{"compound": "h-boron nitride", "space_group": "P63/mmc", "system": "+1.5% uniaxial strain along [1-100]", "method": "non-SCC DFTB+LJ (tight binding)", "average electron effective mass [m₀]": 0.58}
{"compound": "Y2Ni2CGe2", "space_group": "C2/m", "method": "PBEsol", "V/N [A^3/atom]": 15.8}
{"compound": "LaCo4B", "space_group": "P6/mmm", "system": "no spin", "method": "TASK", "mean density of states in a window of roughly ±0.4 eV centred on EF [states/eV per atom]": 1.365}
{"compound": "Mo4TiSSe9", "space_group": "P3m1", "method": "HSE06", "mean density of states in a window of roughly ±0.4 eV centred on EF [states/eV per atom]": 0.418}
{"compound": "Ta2Co2Al", "space_group": "P4/mbm", "method": "MACE-MPA-0 (machine-learned potential)", "formation energy per atom [eV/atom]": -0.30}
{"compound": "XeF3", "space_group": "P21/c", "method": "HSE06+D3", "calculated band gap Eg [eV]": 4.97}
{"compound": "C8H12Cl4N4O2V2", "space_group": "P-1", "system": "at 1 GPa", "method": "r²SCAN+rVV10", "highest spin moment of any atom [Bohr magnetons]": 0.731}
{"compound": "α-tetrathiafulvalene (C6H4S4)", "space_group": "P21/c", "method": "HLE17", "calculated minimum direct energy gap [eV]": 1.836}
{"compound": "La8As2Te4SeS", "space_group": "C2/m", "method": "r²SCAN+SOC", "remark": "doubtful: it includes the strain energy of another functional's geometry", "formation energy per atom [eV/atom]": -2.00}
{"compound": "MgAl2GeO6", "space_group": "P-3m1", "system": "-0.8% biaxial strain in the (0001) plane", "method": "rev-vdW-DF2", "V/N [A^3/atom]": 10.6}
{"compound": "Nb2CrSi6", "space_group": "C222", "method": "r²SCAN", "V/N [A^3/atom]": 13.7}
{"compound": "cesium niobate", "space_group": "R3m", "method": "r²SCAN", "average electron effective mass [m₀]": 1.61}
{"compound": "SrY2S3", "space_group": "P-3m1", "system": "P3m1 order with 33% unlike pairs", "method": "HSEsol", "calculated band gap Eg [eV]": 0.00}
{"compound": "MnFe3PtNi3", "space_group": "Imm2", "system": "+0.5% biaxial strain in the (001) plane", "method": "r²SCAN", "mean density of states in a window of roughly ±0.2 eV centred on EF [states/eV per atom]": 0.602, "degree of spin polarisation around EF [%]": -54.11, "highest spin moment of any atom [Bohr magnetons]": 3.707, "strain energy [meV atom⁻¹]": 0.404, "average in-plane stress (tensile positive) [GPa]": 1.043}
{"compound": "Fe7Co3", "space_group": "P3m1", "method": "r²SCAN", "formation energy per atom [eV/atom]": 0.13}
{"compound": "In3Al5PAs7", "space_group": "Pm", "method": "MACE-MPA-0 (machine-learned potential)", "V/N [A^3/atom]": 25.1}
{"compound": "Mn2Fe2Co3", "space_group": "Cm", "method": "MACE-MPA-0 (machine-learned potential)", "B0 [GPa]": 121}
{"compound": "Sb2PTe3", "space_group": "Cm", "method": "HSE06+D3(BJ)", "calculated band gap Eg [eV]": 0.00}
{"compound": "C8H8OS2", "space_group": "P-1", "system": "+0.5% biaxial strain in the (001) plane", "method": "LDA", "reciprocal of the direction-averaged inverse hole effective mass [m₀]": 4.050}
{"compound": "Cd2CuHgTe4", "space_group": "Pmm2", "method": "MACE-MPA-0 (machine-learned potential)", "formation energy per atom [eV/atom]": -0.28}
{"compound": "Rh2AuGe", "space_group": "Fm-3m", "method": "PBEsol+SOC", "softest optical mode frequency at q = 0 (negative if unstable) [1/cm]": 131.8}
{"compound": "Ba5Ga5Sn", "space_group": "P-6m2", "system": "+2.4% biaxial strain in the (0001) plane", "method": "r²SCAN", "V/N [A^3/atom]": 32.4}
{"compound": "LaLuRu2O6", "space_group": "R3", "method": "SevenNet-0 (machine-learned potential)", "remark": "doubtful: it relaxed to a cell whose proportions differ from the given one's by over 8%", "softest optical mode frequency at q = 0 (negative if unstable) [1/cm]": 96.50}
{"compound": "ordered Cd0.75Mg0.25S0.5Te0.5", "space_group": "Pmm2", "system": "-0.8% biaxial strain in the (100) plane", "method": "PET-OMat-S+D3(BJ) (machine-learned potential)", "strain energy [meV atom⁻¹]": 0.833, "average in-plane stress (tensile positive) [GPa]": -0.570}
{"compound": "ordered In0.5Ga0.5Se", "space_group": "P42/m", "method": "PET-OMat-S (machine-learned potential)", "softest optical mode frequency at q = 0 (negative if unstable) [1/cm]": -35.65}
{"compound": "VOI", "space_group": "P2/c", "method": "PBEsol+SOC", "magnetization M [μB per atom]": 0.00}
{"compound": "BaLiBi", "space_group": "P63/mmc", "system": "+5.4% shear strain between [0001] and [1-100]", "method": "GW (G0W0@HSE06)", "calculated minimum direct energy gap [eV]": 1.321}
{"compound": "KReF6", "space_group": "Fm-3m", "system": "+3% uniaxial strain along [110]", "method": "r²SCAN", "degree of spin polarisation around EF [%]": 100, "highest spin moment of any atom [Bohr magnetons]": 1.687, "strain energy [meV atom⁻¹]": 0.160, "axial stress under uniaxial loading (tensile positive) [GPa]": 0.106}
{"compound": "CaMn2P2", "space_group": "I4/mmm", "system": "-1% biaxial strain in the (001) plane", "method": "PBEsol", "mean density of states in a window of roughly ±0.2 eV centred on EF [states/eV per atom]": 0.700, "degree of spin polarisation around EF [%]": -38.39, "highest spin moment of any atom [Bohr magnetons]": 1.132, "magneto-crystalline anisotropy energy per atom (positive values indicate an easy axis) [meV atom⁻¹]": 0.059, "uniaxial magnetocrystalline anisotropy constant Ku (positive for easy axis) [MJ/m³]": 0.662, "orbital moment of the most magnetic element [Bohr magnetons]": 0.012, "experiment": "unstrained CaMn2P2 (P-3m1): ordered moment 4.2 μB (single crystal, for Mn, 6 K, single-crystal neutron diffraction)"}
{"compound": "strontium nitride", "space_group": "C2/m", "system": "-3% uniaxial strain along [100]", "method": "r²SCAN", "V/N [A^3/atom]": 21.3}
{"compound": "CaNi2As2", "space_group": "P4/nmm", "system": "-4.5% biaxial strain in the (001) plane, other dimensions held", "method": "r²SCAN", "strain energy [meV atom⁻¹]": 55.28, "average in-plane stress (tensile positive) [GPa]": -13.18}
{"compound": "ZrNi2Si2", "space_group": "I4/mmm", "system": "+2% biaxial strain in the (001) plane", "method": "PBEsol", "V/N [A^3/atom]": 13.7, "experiment": "unstrained ZrNi2Si2 (I4/mmm): volume 13.61 Å³/atom (diffraction)"}